In experiments on Mg1 Ni2 Sn1 (Fm-3m), the volume is 14.17 Å³/atom (diffraction). Mg1 Ni2 Sn1 (space group No. 225) was studied in GGA-PBE, where its atomic volume equals 14.7 Å3/atom.